Calculated properties

Mn₃Pd (space group P4/mmm) by PBEsol+DMFT at 600 K with a fixed double counting => magnetic-ion contribution to the states at the poorer edge of the DMFT gap (0 if there is no gap or a wide band sets it) 0.00 %, DMFT lasting moment m averaged over the Mn sites 3.60 μ_B
AgSbTe3 (space group P21/m) by r²SCAN+rVV10 => mass per unit volume 7.11 g/cc, energy relative to the most stable decomposition products 12 meV/atom, cohesive energy 2.77 eV atom⁻¹, Fermi-level density of states 0.36 per eV per atom
MgTi2CN2 (space group P-3m1) by DFT-r2SCAN => elastic shear modulus 177 GPa, modulus of elasticity in tension 423 GPa
Al2Ti3O5 (space group P-3), no spin by r²SCAN+U => formation enthalpy -2.59 eV atom⁻¹
ErY3Cu4Ge4 (space group Pm) by r²SCAN+rVV10 => formation enthalpy -0.78 eV atom⁻¹
Mg₁₁Ni₂Mn₇Ge₁₀O₄₀ (space group R-3m) by r²SCAN+U => elastic shear modulus 91 GPa, modulus of elasticity in tension 234 GPa
FeSe (space group P4/nmm) by DFT-r2SCAN => cell volume per atom 22.3 A^3/atom; vs experiment: volume = 19.66 Å³/atom (295 K, diffraction)
ReBrCl₃ (space group Pbca) by r²SCAN+rVV10 => elastic shear modulus 10 GPa, modulus of elasticity in tension 25 GPa
TiPtCu₂ (space group Pmn2₁) by DFT-r2SCAN => mass per unit volume 11.42 g/cc, energy relative to the most stable decomposition products 16 meV/atom, cohesive energy 5.03 eV atom⁻¹, Fermi-level density of states 0.56 per eV per atom
SnSiO4 (space group Pbcn) by DFT-r2SCAN => mass per unit volume 5.98 g/cc, energy relative to the most stable decomposition products 59 meV/atom, cohesive energy 5.60 eV atom⁻¹
CaMnGe (space group P4/nmm) by DFT-r2SCAN => compression modulus 57 GPa
Y₂SnSe₄ (space group C2/m) by r²SCAN+rVV10 => formation enthalpy -1.66 eV atom⁻¹
ZrFeSi (space group P4/nmm) by DFT-r2SCAN => mass per unit volume 6.20 g/cc, energy relative to the most stable decomposition products 5 meV/atom, cohesive energy 5.71 eV atom⁻¹, Fermi-level density of states 0.47 per eV per atom
Ba₇SrTi₈O₂₄ (space group I4mm) by DFT-HSE06 => cell volume per atom 12.8 A^3/atom
Cr₂SnO₅ (space group C2/c) by r²SCAN+U+rVV10 => max. atomic moment 2.36 μ_B, magnetic polarization J 0.00 T, energy of the lowest non-ferromagnetic order relative to the ferromagnetic state -64 meV per magnetic atom
K₃SrF₅ (space group P2₁/m) by DFT-r2SCAN => cell volume per atom 18.1 A^3/atom